Calculated properties

1. tetragonal Sn2PdRuNb2(1 0 1) surface [No. 122], top layer a half layer of NbSn, then Pd: DFT (r2SCAN) work function Φ 4.25 eV
2. rhombohedral CuLaO3(10-11) surface, top layer a half layer of LaO, then O: DFT (r2SCAN) outward relaxation of surface La atoms relative to the slab center -0.12 Å, outward relaxation of surface O atoms relative to the slab center -0.18 Å
3. HfCoGa [P-62m], (11-20) surface, ending in half a plane of Ga over 2 Ga: DFT (r2SCAN) work function Φ 4.32 eV
4. rhombohedral TbKS2 [No. 166], hydrogen interstitial: r²SCAN+rVV10 with HSE06 band edges (remark: 4f levels left out) (+/−) transition level above the valence band 2.03 eV, (+/−) transition level below the conduction band 1.17 eV
5. α-quartz germanium dioxide, migration of the zinc interstitial, q = +2: RPA+ on HSE06's orbitals (remark: this method missed its lab check) [0 0 1] migration barrier 0.22 eV
6. beta-Ga2O3 [C2/m], Mg on Ga's site next to interstitial Ga: PBE0 (2+/0) transition level above the valence band 4.55 eV
7. hexagonal LaSiO3F(10-12) surface [No. 190], top layer F, then SiO2: DFT (r2SCAN) surface energy per unit area 1.58 J/m²
8. monoclinic CdBiS2Br [No. 12], cadmium-on-bismuth antisite defect: r²SCAN with HSE06 band edges zero-phonon energy for electron capture at a centre of charge 0 2.07 eV, lattice relaxation energy for electron capture by the 0 charge state 0.78 eV, mean energy of the phonons coupled to electron capture by a center of charge 0 24 meV, lower bound on the Huang–Rhys factor S for electron capture in charge state 0 32.2, classical ΔEb for nonradiative electron capture at charge 0 0.53 eV, PL band maximum ħω_max for radiative capture of a CBM electron in charge state 0 1.29 eV
9. tetragonal Mn2YBaO5 [No. 123]: DFT (r2SCAN) volume per atom 12.8 Å³ per atom; vs experimental value: Mn2YBaO5 (P4/nmm): volume 13.08 Å³/atom (diffraction)
10. BaSr2As2 [P-3m1], Ba on Sr's site: r²SCAN+rVV10 with HSE06 band edges (+/0) donor level above the valence band 0.11 eV, (+/0) donor level below the conduction band 1.91 eV
11. Al2CS [P-4m2], Si on Al's site: r²SCAN with HSE06 band edges (+/0) donor level above the valence band 1.15 eV, (+/0) donor level below the conduction band 0.04 eV
12. La5Zn2Sn [I4/mcm], (100) surface, ending in 2 La over Zn: DFT (r2SCAN) surface energy per unit area 0.79 J/m²
13. wurtzite aluminum nitride, migration of the lithium interstitial, q = +1: DFT (r2SCAN) (remark: this method missed its lab check) [0 0 1] migration barrier 1.44 eV
14. orthorhombic Mg2OSe(0 0 1) surface [No. 59], top layer MgSe, then O: DFT (r2SCAN) outward relaxation of surface Mg atoms relative to the slab center -0.05 Å, outward relaxation of surface Se atoms relative to the slab center 0.14 Å
15. monoclinic zirconia, lanthanum substituting for zirconium adjacent to aluminum substituting for zirconium: DFT (r2SCAN) (remark: the host may rearrange around Al_Zr–La_Zr(0)) (0/2−) transition level above the valence band 0.89 eV
16. A-lanthanum oxide, silicon substituting for lanthanum: PBE0 metastable (+/0) donor level above the valence band 5.15 eV, metastable (0/−) acceptor level above the valence band 4.94 eV